Simulation summary

In5P3As2 (Cm) by PET-MAD-S 1.6 (machine-learned potential) => bulk modulus 61 GPa
orthorhombic Nb1 O4 W1 (No. 65) by PET-MAD-S 1.6 (machine-learned potential) => bulk modulus 254 GPa
tetragonal Pd1 Pt1 S2 (No. 98) by r2SCAN meta-GGA => bulk modulus 127 GPa
monoclinic Ba2 Ca2 Li1 Mg3 Zn4 (No. 6) by SevenNet-0 (machine-learned potential) => bulk modulus 25 GPa
rhombohedral Cr3 Ga2 Nb3 (No. 155) by PET-OMat-S (machine-learned potential) => bulk modulus 163 GPa
γ-CuI (F-43m) by GGA-PBEsol => bulk modulus 49 GPa; vs measured: bulk modulus 36.6 GPa (powder, high-pressure neutron diffraction)
monoclinic Cd3 Mg1 S6 Zn2 (No. 5) by GGA-PBEsol => bulk modulus 66 GPa
rhombohedral Al3 Cd1 In1 Mg1 S8 (No. 160) by PET-OMAD-S (machine-learned potential) => bulk modulus 79 GPa
cubic ordered Ba0.5Sr0.5 (No. 221) by r2SCAN meta-GGA => bulk modulus 9 GPa
Mg8SiGe3 (Pm-3m) by GGA-PBE => bulk modulus 52 GPa
orthorhombic Hf2 O8 Si1 Sn1 (No. 44) by GGA-PBE => bulk modulus 198 GPa
SiGe3C4 (P-43m) by GGA-PBE => bulk modulus 182 GPa
hexagonal As1 Co3 Mn3 Sb2 (No. 189) by MACE-MPA-0 (machine-learned potential) => bulk modulus 111 GPa
rhombohedral C3 Ge2 Si5 (No. 160) by SevenNet-0 (machine-learned potential) => bulk modulus 109 GPa
Al4As3P (P-43m) by r2SCAN meta-GGA => bulk modulus 80 GPa
orthorhombic Au3 Na2 (No. 71) by GGA-PBE => bulk modulus 43 GPa
monoclinic ordered Ge0.375Sn0.25Si0.375 (No. 8) by PET-MAD-S 1.6 (machine-learned potential) => bulk modulus 60 GPa
NaLaZn3CdP4 (Pm) by PET-MAD-S 1.6 (machine-learned potential) => bulk modulus 64 GPa
tetragonal Cl12 Cs4 Li1 Na1 Sb2 (No. 139) by MACE-MPA-0 (machine-learned potential) => bulk modulus 15 GPa
rhombohedral Ga1 In1 S3 (No. 155) by SevenNet-l3i5+D3(BJ) (machine-learned potential) => bulk modulus 85 GPa
cubic ordered InSb0.75As0.25 (No. 215) by optB88-vdW => bulk modulus 39 GPa
S (C2) by PBE+D3(BJ) => bulk modulus 16 GPa; vs measured: S (orthorhombic, Fddd): bulk modulus 7.7 GPa
monoclinic Cl8 Mn1 Na4 Ni1 (No. 10) by PET-OMat-S (machine-learned potential) => bulk modulus 27 GPa
trigonal ordered In0.5Ga0.5Se (No. 164) by PBE+D3(BJ) => bulk modulus 29 GPa
orthorhombic Si4 Ti1 W1 (No. 22) by MACE-MPA-0 (machine-learned potential) => bulk modulus 215 GPa
monoclinic ordered Hf0.75Ti0.25S2 (No. 10) by SevenNet-0+D3(BJ) (machine-learned potential) => bulk modulus 45 GPa
Ta2NbSi6 (C222) by SevenNet-0 (machine-learned potential) => bulk modulus 169 GPa
ZrTi4N5 (C2/m) by PET-MAD-S 1.6 (machine-learned potential) => bulk modulus 240 GPa
Hf2ZrTi2N5 (Imm2) by PET-OMat-S (machine-learned potential) => bulk modulus 249 GPa
monoclinic Co5 Fe1 Mn2 (No. 12) by PET-OMat-S (machine-learned potential) => bulk modulus 162 GPa
orthorhombic In4 Ni1 (No. 68) by MACE-MPA-0 (machine-learned potential) (remark: doubtful: the cell is unstable against strain in DFT) => bulk modulus 41 GPa
cubic Ba4 O1 S3 (No. 221) by MACE-MPA-0 (machine-learned potential) => bulk modulus 44 GPa